We ran HSE06 on In substituting for Bi in La4GeBiTe2 in P2/m (1 in 4) and found that its substitution energy is 1.96 eV.

We ran PBEsol on the (100) surface of RbLiWO4 in I-4 (8.6 Å film) and found that its electron affinity is 2.62 eV.

When Lu2NbVO8 in C2, #5 is calculated with CHGNet 0.3.0+D3(BJ) (machine-learned potential), the shear modulus (Hill average) is 41.40 GPa, the Young's modulus (Hill average) is 113.8 GPa, the highest zone-centre vibration of the computed cell is 790.1 cm⁻¹, the energy of mixing from LuNbO4 and LuVO4 in the C2/c structure is -1.592 meV/atom, the Poisson's ratio (Hill average) is 0.374 and the longitudinal speed of sound in a polycrystal is 5.277 km/s.

We ran r2SCAN on W4Ru3Ir in Fmm2, #42 and found that its volume is 14.8 Å³/atom.

We ran HSE06 on neutral interstitial H (H(i)) in HfZrAs2S2 in C2, #5 (supercell size: 30 atoms, reference: pure elements) (remark: doubtful: it includes the strain energy of another functional's geometry) and found that its formation energy is 0.67 eV.

We ran HSE06 on MgPdAu6 in Fmmm and found that its density of states within about 0.2 eV of the Fermi level is 0.249 states/eV per atom.

We ran HSE03 on Co3Ni(11-20) surface in R-3m, #166 (4.9-Å-thick slab) and found that its work function is 4.32 eV.

When Ba substituting for Rb in RbO3I in R3m (25% Ba) is calculated with r2SCAN, the theoretical widest gap near the Fermi level is 2.628 eV and the theoretical gap between filled and empty levels is 0.000 eV. As measured, undoped RbO3I (R3m) has a band gap of 4.0 eV (powder).